First-principles data

PBEsol ΔSCF, scaled to measurement gives orthorhombic TlCaI₃ (Pnma, #62) an estimated E_abs (Ce³⁺, lowest 4f→5d) of 3.30 eV. PBEsol ΔSCF, scaled to measurement predicts that hexagonal yttrium fluorosulfide (P6₃mc, #186) has an estimated E_abs (Ce³⁺, lowest 4f→5d) of 2.70 eV.